DFT results

We ran WC on ordered Li<sub>3</sub>Sb<sub>0.5</sub>As<sub>0.5</sub> (P4/nmm, tetragonal) ((2,2) superlattice) and found that its harmonic mean of the directional hole effective masses is 0.314 m0.
When ZnSc<sub>2</sub>Hf (P4/mmm, tetragonal) is calculated with r²SCAN, the density ρ is 6.627 g/cm^3, the avg. NN distance r<sub>NN</sub> is 2.979 Å, the cell length a is 3.211 Å, the lattice parameter c is 8.112 Å and the average nearest-neighbor distance at the 12-coordinate Zn site is 3.010 Å.
When Ca3Mg2Cu2As4 (P-3m1) is calculated with r²SCAN, the formation enthalpy is -1.0 eV per atom.
When TiVGe (I4/mmm) is calculated with MACE-MPA-0 (machine-learned potential), the compression modulus is 151 GPa.
We ran GGA-PBEsol on SrHOBr (P6<sub>3</sub>mc, hexagonal) and found that its Debye temperature derived from elastic moduli is 240.7 K.
We ran PET-OMAD-S (machine-learned potential) on ScCu<sub>4</sub>In (F-43m, cubic) (remark: without LO-TO splitting) and found that its highest Γ-point phonon frequency is 300 1/cm.
When Ru3IrGa4 (Im-3m) is calculated with GGA-PBEsol, the compression modulus is 233 GPa.
When Sc3IrRuTl (I4/mmm) is calculated with HSE06, the formation enthalpy is -0.9 eV per atom.
We ran r²SCAN on MgPb2Br5Cl (Cm) and found that its density ρ is 5.115 g/cm^3, its avg. NN distance r<sub>NN</sub> is 2.764 Å, its cell length a is 16.62 Å, its b-axis lattice constant is 4.189 Å, its lattice parameter c is 8.149 Å and its angle between the a and c axes of the conventional cell is 91.51 degrees.
We ran rSCAN on FePd<sub>5</sub> (P-62m, hexagonal) (remark: doubtful: it includes the strain energy of another functional's geometry) and found that its formation enthalpy is -0.1 eV per atom.
When Cu2STe (R3m) is calculated with vdW-DF-C09, the electronic density of states near the Fermi level (within about 0.2 eV) is 0.724 states/eV per atom.
When GeBi<sub>2</sub>Te<sub>4</sub> (R-3m, rhombohedral) is calculated with vdW-DF3-opt1, the calculated bandgap is 0.6 eV. Experiment gives it a band gap of 0.19 eV (trigonal).
When lithium niobate-type MgTiO<sub>3</sub> (under biaxial strain of +1% in the (10-10) plane) is calculated with GGA-PBEsol, the total energy per atom referenced to zero strain is 1.868 meV per atom and the mean in-plane stress (negative in compression) is 2.906 GPa.
We ran HISS on SnAuAgIn (I-4m2, tetragonal) and found that its atomic volume is 21 Å^3/atom.
When Nb10SnPb (C2/m) (-2.25% uniaxial strain along [100]) is calculated with r²SCAN, the softest optical mode frequency at q = 0 (negative if unstable) is 61.07 1/cm.
We ran HSE06 on CaHfCu4Al2 (P-6m2) and found that its atomic volume is 17 Å^3/atom.
When HfZrCB (P4/mmm, tetragonal) is calculated with HSE06 (remark: doubtful: it includes the strain energy of another functional's geometry), the formation enthalpy is -0.7 eV per atom.
When Ca2PdAgP2 (P-6m2) (on the lattice of Ca2PdCuP2) is calculated with GGA-PBEsol (remark: doubtful), the phonon-limited electrical resistivity ρ<sub>c</sub> at 300 K is 4003 μΩ·cm.
When BaSb<sub>2</sub>As<sub>2</sub>O<sub>11</sub> (R-3m, rhombohedral) is calculated with HSE06 (remark: doubtful: two programs disagree under PBEsol), the calculated E<sub>g</sub> (direct) is 3.043 eV.
When MgPbCdZnTe<sub>4</sub> (P2/m, monoclinic) is calculated with HSE06, the atomic volume is 29 Å^3/atom.
When SrPdH2 (R-3m) is calculated with vdW-DF-cx, the softest optical mode frequency at q = 0 (negative if unstable) is 99.21 1/cm.
When Al2PSb (R-3m) is calculated with PET-OMAD-S (machine-learned potential), the atomic volume is 19 Å^3/atom.
We ran TASK on TaSiAs (P4/nmm, tetragonal) and found that its electronic density of states near the Fermi level (within about 0.2 eV) is 0.215 states/eV per atom.
We ran rev-vdW-DF2 on HfZr2S5Se (P3m1) and found that its atomic volume is 23 Å^3/atom.
When Ba<sub>3</sub>Ca<sub>3</sub>Bi<sub>2</sub>SbH<sub>3</sub> (R32, rhombohedral) is calculated with LDA, the harmonic mean of the directional hole effective masses is 0.670 m0, the G<sub>H</sub> is 18.01 GPa, the Hill-averaged Young's modulus is 46.78 GPa, the frequency of the highest optical mode at Γ in the computed cell is 880.0 1/cm, the energy relative to the composition-weighted average of BaCaBiH and BaCaSbH in their P-6m2 forms is 0.461 meV per atom and the Poisson's ratio ν<sub>H</sub> in the Hill approximation is 0.298.
When BaHfN2 (I-42d) (on the lattice of BaTiN2) is calculated with RS-DDH, the calculated E<sub>g</sub> (direct) is 3.626 eV. Experimentally, unstrained BaHfN2 (P4/nmm) has a smallest direct gap of 2.18 eV (298 K, diffuse reflectance).
When Ba<sub>2</sub>Ca<sub>4</sub>SeS<sub>5</sub> (C2/m, monoclinic) is calculated with r²SCAN, the calculated bandgap is 2.6 eV.
When epsilon-Fe<sub>3</sub>N is calculated with optB86b-vdW, the calculated bandgap is 0.0 eV.
We ran GGA-PBEsol on TaRhAgCu (F-43m, cubic) (remark: doubtful: the cell is unstable against strain in DFT) and found that its elastic stiffness c11 is 179.6 GPa, its elastic stiffness c12 is 216.8 GPa and its elastic stiffness c44 is 64.69 GPa.
We ran SevenNet-0 (machine-learned potential) on NaNbF<sub>6</sub> (Fm-3m, cubic) and found that its atomic volume is 19 Å^3/atom.
We ran GGA-PBEsol on orthorhombic CaCl<sub>2</sub> (Pnnm, orthorhombic) and found that its atomic volume is 27 Å^3/atom. As measured, it has a volume of 28.09 Å³/atom (diffraction).
We ran GGA-PBEsol on BeLi<sub>2</sub>Br<sub>4</sub> (I-42m, tetragonal) (remark: without LO-TO splitting) and found that its highest Γ-point phonon frequency is 491 1/cm.